According to GGA-PBEsol, a sheet of Hf2 S3 Se3 Zr1 (uniaxial strain of +0.5% parallel to the shortest primitive vector) (remark: doubtful) has a mean electron effective mass of 0.38 m_e.
At the GGA-PBE level, Pd2B [I4/mcm] (on the lattice of Ni2B) shows a density of states within about 0.2 eV of the Fermi level of 0.336 states/eV per atom.
According to DFT-LDA, N7 Ti4 V3 [#12] (+1% [100] uniaxial strain) has a volume of 8.8 Å³/atom.
According to GGA-PBEsol, PtAuNiAl [Pmmm] (at 9 GPa) (remark: doubtful) has a density of states within about 0.2 eV of the Fermi level of 0.228 states/eV per atom.
At the HSE06@PBE level, Cd2 Ge1 O6 Sn1 [#146] shows a calculated band gap of 3.05 eV.
According to GGA-PBEsol, NaCl-type barium monotelluride has a density of 5.246 g/cm³, a mean distance to the nearest neighbour of 3.474 Å, a lattice constant a of 6.948 Å and a mean distance from the Ba site to its 6 nearest neighbours of 3.474 Å. Experiment gives BaTe (Fm-3m) a density of 5.13 g/cm³ (298 K) and a = 6.99 Å (powder, X-ray diffraction).
According to r2SCAN meta-GGA, Ba2 Cu3 Lu1 O6 [#123] (+2% (110) biaxial strain) has a volume of 15.0 Å³/atom. Experiment gives unstrained Ba2 Cu3 Lu1 O6 (P4/mmm) a volume of 14.55 Å³/atom (diffraction).
According to GGA-PBE, Co1 Ir2 Ru1 Si8 [#10] (+3% [010] uniaxial strain, lateral dimensions fixed) has a mean distance to the nearest neighbour of 2.394 Å, a shortest distance from Ru to its first shell of neighbours of 2.438 Å and a longest distance from Ru to its first shell of neighbours of 2.515 Å.
At the vdW-DF level, Al2 Nb1 Ru4 Ti1 [#123] (+2% (001) biaxial strain) shows a volume of 15.4 Å³/atom.
At the r2SCAN meta-GGA level, CrBO3 [R-3c] shows a largest spin moment on one atom of 2.475 μB.
According to GW (G0W0 from PBE), Ge1 Si1 [#156] (P = 2 GPa) has a calculated smallest direct gap of 1.189 eV.
At the DFT-LDA level, Bi1 Nb1 Sn1 [#9] (remark: doubtful: it includes the strain energy of another functional's geometry) shows a formation energy of -0.09 eV/atom.
According to r2SCAN meta-GGA, Ta3Si [P42/n] (+1.6% uniaxial strain along [001], other dimensions held) has a mean distance to the nearest neighbour of 2.588 Å, a shortest distance from Ta to its first shell of neighbours of 2.580 Å and a longest distance from Ta to its first shell of neighbours of 3.257 Å.
According to rev-vdW-DF2, potassium tetrafluoroargentate(II) [#12] (remark: doubtful: it includes the strain energy of another functional's geometry) has an energy relative to the Cmmm structure of -77.35 meV/atom.
At the PBE+D3(BJ) level, lithium indium disulfide [#156] shows a hole mass (harmonic mean over directions) of 0.846 m_e.
At the GLLB-SC level, orthorhombic germanium(II) sulfide shows a calculated smallest direct gap of 1.976 eV. When it is measured, the smallest direct gap is 1.59 eV (single crystal, 295 K, photoreflectance).